| Formula | Space group | measured | Theory | Result |
|---|---|---|---|---|
| Mn2O(PO4) | I41/amd, tetragonal | - | PBE | average volume per atom 11.7 Å³ per atom |
| Hf7O11N2 | P1 | - | r2SCAN+rVV10 | density 10.63 g/cc; energy above the convex hull of competing phases 46 meV atom⁻¹; cohesive energy E_c 7.87 eV per atom |
| Cs2Se3 | Cmc21, orthorhombic | volume = 37.86 Å³/atom (diffraction) | r2SCAN | average volume per atom 39.1 Å³ per atom |
| NaBa2Sb | Fm-3m, cubic | - | r2SCAN+rVV10 | density 4.55 g/cc; energy above the convex hull of competing phases 145 meV atom⁻¹; cohesive energy E_c 2.80 eV per atom; density of states at the Fermi level 0.50 per eV per atom |
| HgVO3 | P-1, triclinic | - | r2SCAN+rVV10 | elastic shear modulus 22 GPa; modulus of elasticity in tension 59 GPa |
| Ba2SrIrO6 | R-3, rhombohedral | - | r2SCAN | calculated min. direct gap 0.83 eV |
| RhPSe | Pmn21, orthorhombic | - | HSE06 | calculated band-gap energy 0.56 eV |
| silicon | P42/mnm, tetragonal | Si (Fd-3m): volume = 20.02 Å³/atom (298 K, diffraction) | r2SCAN | average volume per atom 23.0 Å³ per atom |
| CaRu3As2 | P6/mmm, hexagonal | - | r2SCAN+rVV10 | density 8.08 g/cc; cohesive energy E_c 5.10 eV per atom; density of states at the Fermi level 0.611 per eV per atom |
| Ba2AuBi | Fm-3m, cubic | - | HSE06 with spin-orbit coupling | HSE06+SOC band gap 0.56 eV; E_inv (HSE06, negative for inverted bands) 0.86 eV |
| PbMg2I6 | R-3, rhombohedral | - | r2SCAN with spin-orbit coupling | r2SCAN spin splitting at the valence band maximum 0.000 meV; r2SCAN Rashba coefficient α_R at the valence band maximum 0.00 eV Å; spin splitting at the bottom of the conduction band with the r2SCAN meta-GGA 0.000 meV; Rashba parameter at the conduction band minimum (r2SCAN) 0.00 eV Å; ΔE_valley (VBM, r2SCAN) 0.000 meV |
| Rb2ZnGeSe4 | I-42m, tetragonal | - | r2SCAN | r2SCAN-calculated ε_inf 5.03 |